DFT results

DFT (PBEsol) predicts that VW2SiGe5 (Cm) has an electronic DOS in a window of about ±0.2 eV centered on the Fermi energy of 0.353 states/eV per atom. DFT (PBEsol) gives HfVO4 (Pc) ((001) plane strained biaxially by -3%) a net magnetic moment μ of 0.2 μB/atom. PET-OMAD-S+D3(BJ) (machine-learned potential) predicts that Mg2CaCl6 (C2/m) (remark: without LO-TO splitting) has a highest-frequency Γ mode without LO–TO splitting of 349 cm^-1. PET-OMat-S (machine-learned potential) predicts that Pb2CuS3 (P-6) (remark: without LO-TO splitting) has a highest-frequency Γ mode without LO–TO splitting of 298 cm^-1. vdW-DF-C09 gives InLi3H8N4 (I-4) a CBM effective mass of 1.13 m_e. SevenNet-0 (machine-learned potential) predicts that BaPbTi2O6 (P4/mmm) (-2.25% biaxial strain in the (001) plane) has an E_strain of 13.04 meV per atom and a direction-averaged in-plane stress σip (positive for tension) of -7.537 GPa. PET-OMAD-S+D3(BJ) (machine-learned potential) predicts that ordered W0.5Mo0.5Se2 (Pmma) ((001) plane strained biaxially by +1%) has an atomic volume of 19 Å^3/atom. DFT (PBEsol) gives ordered Cd0.5Zn0.5Te (P3m1) a calculated E_gap of 0.7 eV. r2SCAN meta-GGA gives LaHgAl3 (I4mm) (remark: doubtful) an electronic DOS in a window of about ±0.2 eV centered on the Fermi energy of 0.346 states/eV per atom. DFT (PBEsol) gives Ga5AlP6 (P3m1) (ε = +1% along [1-100], all other strain components zero) a hole effective mass (harmonic mean over directions) of 0.254 m_e. r2SCAN meta-GGA gives ordered Zr0.5Ti0.5O2 (C2/m) a lowest zone-centre optic mode frequency (negative when imaginary) of 110.3 cm^-1. DFT-LDA gives 2H-Si0.5Ge0.5 (ε = +2.4% along [11-20], all other strain components zero) an E_strain of 6.339 meV per atom and a tension-positive uniaxial stress of 4.023 GPa. DFT (PBEsol) predicts that Sr2Br3I (P-6m2) (remark: doubtful: it includes the strain energy of another functional's geometry) has a formation energy from the elements of -2.0 eV per atom. DFT (PBEsol) gives Hf2TiC3 (P2/m) ((001) plane strained biaxially by -2.4%) an a of 5.395 Å, a b of 3.119 Å, a unit cell dimension c of 7.925 Å, a D_calc of 10.98 g cm⁻³, an average nearest-neighbour interatomic distance of 2.212 Å and a minimum first-shell distance around C of 2.193 Å. MACE-MPA-0 (machine-learned potential) predicts that ordered Al1.5Ga0.5O3 (R3) has an atomic volume of 9 Å^3/atom. DFT (PBE) gives spinel Co3O4 (shear strain of +1.8% between the [001] and [110] directions) a largest single-site spin moment (m_max) of 2.168 μB, an E_strain of 0.865 meV per atom and a shear stress component of 1.620 GPa. As measured, unstrained Co3O4 (spinel, Fd-3m) has an ordered moment of 3.4 μB (for Co, neutron diffraction). optB88-vdW predicts that wurtzite GaN (P63mc) (under uniaxial strain of -2.4% in the [1-100] direction) has an atomic volume of 12 Å^3/atom. In the lab, unstrained GaN (P63mc) shows a volume of 11.52 Å³/atom (diffraction). PBE+D3(BJ) predicts that ordered TiS0.5Se1.5 (P-3m1) (P-3m1 ordering, 12% unlike pairs) has an atomic volume of 20 Å^3/atom. DFT (PBEsol) gives Cr3Si-type Mo3Pt (ε = -2.4% along [111], all other strain components zero) an electronic DOS in a window of about ±0.2 eV centered on the Fermi energy of 0.960 states/eV per atom, an E_strain of 10.52 meV per atom and a tension-positive uniaxial stress of -9.358 GPa. EAM (force field) gives PdAu (R-3m) ((0001) plane strained biaxially by +0.5%) an E_strain of 0.531 meV per atom and a direction-averaged in-plane stress σip (positive for tension) of 1.061 GPa. r2SCAN meta-GGA gives Pb3CdSe4 (C2/m) ((100) plane strained biaxially by +3%) (remark: doubtful) a hole effective mass (harmonic mean over directions) of 0.293 m_e. MS2 predicts that CrB-type YSi (Cmcm) ((100) plane strained biaxially by +2.4%) has an electronic DOS in a window of about ±0.2 eV centered on the Fermi energy of 0.533 states/eV per atom and an average electron speed at the Fermi level of 4.412 10⁵ m/s. HSE06@PBE predicts that ZrCl4 (P2/c) (ε = -3% along [100], all other strain components zero) has a calculated E_gap of 5.1 eV. DFT (PBE) predicts that In3P2As (C2221) has a formation energy from the elements of -0.3 eV per atom.